The (11-20) surface of CdSnAs2 (R-3m) (8.0 Å film) was studied in DFT-PBEsol, where its electron work function equals 4.68 eV. HfRh3 (Pm-3m) was studied in revTPSS, where its mean density of states in a window of roughly ±0.4 eV centred on EF equals 0.835 states/eV per atom. Sb substituting for Se in rock-salt MgSe (Fm-3m) (1 in 16) was studied in LAK, where its theoretical largest spacing between adjacent energy levels near the Fermi level equals 1.789 eV and its theoretical energy gap between occupied and unoccupied states equals 0.000 eV. Experiment gives undoped MgSe (zinc blende, F-43m) a band gap of 4.05 eV (300 K). Within r2SCANh, ordered W₀.₅Mo₀.₅O₃ (Pc, monoclinic) is found to have a theoretical largest spacing between adjacent energy levels near the Fermi level of 2.565 eV and a theoretical energy gap between occupied and unoccupied states of 2.565 eV. A freestanding sheet of 1T-hafnium(IV) sulfide (P3̄m1, trigonal) (layer count 5) was studied in PBE+D3(BJ), where its electron affinity (EA) equals 5.25 eV. Within DFT-PBE, the (010) surface plane of MoP₂ (molybdenum diphosphide) (Cmc2₁, orthorhombic) (t_film = 11.2 Å) is found to have an electron work function of 4.91 eV. the ordered Ge₀.₅Si₀.₅O₂(001) surface (P2₁/c, monoclinic) (t_film = 7.0 Å) was studied in PBE+D3(BJ), where its theoretical band gap Eg equals 2.88 eV. Within DFT-PBEsol, ordered Mg₀.₅Zn₀.₅O (R3m, rhombohedral) is found to have a theoretical largest spacing between adjacent energy levels near the Fermi level of 1.608 eV and a theoretical energy gap between occupied and unoccupied states of 1.608 eV. As measured, Mg0.5Zn0.5O (alloy) has a band gap of 4.5 eV (film). Within PBE+rVV10L, Sc₂PdCdZn₂ (Amm2, orthorhombic) (remark: doubtful: it includes the strain energy of another functional's geometry) is found to have a ΔHf of -0.42 eV per atom. A neutral selenium-on-sulfur antisite defect (site 1 of 3) in Pt₃TeS₃Se₂ (Cm, monoclinic) (27-atom supercell) was studied in PBE+D3(BJ) (remark: doubtful), where its mean density of states in a window of roughly ±0.4 eV centred on EF equals 0.245 states/eV per atom. Within revPBE, the (10-10) surface of LuF3 (P-3m1) (13.4 Å film) (remark: doubtful: it includes the strain energy of another functional's geometry) is found to have a surface energy per unit area of 0.10 J m⁻². Within PET-MAD-S 1.6 (machine-learned potential), a neutral Se-on-Te antisite in WTiSe2Te2 (P-6m2) (24-atom cell, from the pure elements) (remark: doubtful: it includes the strain energy of another functional's geometry) is found to have a formation energy E_f of -0.97 eV. A neutral carbon-site vacancy in ZrNbC₂ (R3̄m, rhombohedral) (28-atom supercell) was studied in DFT-PBE, where its mean density of states in a window of roughly ±0.4 eV centred on EF equals 0.291 states/eV per atom. A freestanding sheet of AlCl₃ (aluminium trichloride) (C2/m, monoclinic) (layer count 2) was studied in PBE+D3(BJ), where its cleavage energy equals 0.19 J m⁻². P substituting for Ge in a sheet of Al2GeI2 (1 in 7) was studied in DFT (LDA), where its mean density of states in a window of roughly ±0.4 eV centred on EF equals 0.218 states/eV per atom. Within rev-vdW-DF2, CrCl₃ (chromic chloride) (P3₂12, trigonal) is found to have an average volume per atom of 23.6 Å³ per atom. Measurements on it find a volume of 22.60 Å³/atom (diffraction). Within DFT-PBEsol, Al2Co (P-3m1) is found to have a theoretical band gap Eg of 0.00 eV. A sheet of MoSSe (Cm) (2 layers) was studied in r2SCAN+D3(BJ), where its electron band mass equals 0.51 mₑ. A slab cut parallel to the (111) plane of AuBi₂ (around 8 Å in thickness) was studied in DFT (LDA), where its mean density of states in a window of roughly ±0.2 eV centred on EF equals 0.449 states/eV per atom. A sheet of As (Cmce) (1 layer) was studied in rev-vdW-DF2, where its theoretical direct gap Eg,dir equals 0.627 eV. In the lab, bulk As (Cmce) shows a band gap of 0.29 eV (quoted from a scanning tunnelling study). Within DFT-PBEsol, the CuSn₄(110) surface (Ccce, orthorhombic) (t_film = 11.1 Å) is found to have a surface energy per unit area of 0.57 J m⁻². the ordered GaP₀.₅As₀.₂₅Sb₀.₂₅(112̄0) surface (R3m, rhombohedral) (t_film = 10.2 Å) was studied in PBE+D3, where its electron affinity (EA) equals 4.07 eV. Ti substituting for Ta in Ta2O5 (Cmmm) (1 in 8) was studied in DFT-PBE, where its substitutional energy equals 1.84 eV. the H₄NBr(110) surface (P4̄3m, cubic) (t_film = 14.0 Å) was studied in DFT-r2SCAN, where its surface energy per unit area equals 0.21 J m⁻². NbPSe (Immm, orthorhombic) was studied in rev-vdW-DF2 (remark: doubtful: it includes the strain energy of another functional's geometry), where its ΔHf equals -0.77 eV per atom. An antimony atom occupying a lead lattice site (next to 1 Se and 5 Te) in ordered PbSe₀.₂Te₀.₈ (I4/mmm, tetragonal) (10% Sb doping) was studied in PBE0 (remark: doubtful), where its net spin magnetization integrated over the cell equals 0.000 μB and its maximum site-projected spin moment equals 0.000 μB. BiSb₃Te₆ (Pm, monoclinic) was studied in r2SCAN0 (remark: doubtful: it includes the strain energy of another functional's geometry), where its ΔE_mix vs. R3̄m Bi₂Te₃ and R3̄m Sb₂Te₃ equals 1.978 meV atom⁻¹. Within DFT-r2SCAN, the (111) surface plane of Li₃As (trilithium arsenide) (Pm3̄m, cubic) (t_film = 9.1 Å) is found to have an electron work function of 3.76 eV. Within DFT-PBE, BaSrZrTiO6 (F-43m) is found to have an incompressibility of 159 GPa. Within PBE+D3(BJ), a neutral sulfur-site vacancy in NbMoS₂Se₂ (P6̄m2, hexagonal) (24-atom supercell) is found to have a mean outward relaxation of the nearest neighbours around the defect of 0.142 angstrom and a maximum displacement of a host atom from its unrelaxed position of 0.345 angstrom. Within BLYP+D3(BJ), a neutral boron-on-aluminum antisite defect (site 2 of 2) in InAlBN₃ (Cm, monoclinic) (36-atom supercell, referenced to the pure elements) (remark: doubtful: it includes the strain energy of another functional's geometry) is found to have a formation energy E_f of 1.32 eV. Within HSE06@PBE, BiNbC₂ (R3m, rhombohedral) is found to have a theoretical band gap Eg of 0.88 eV.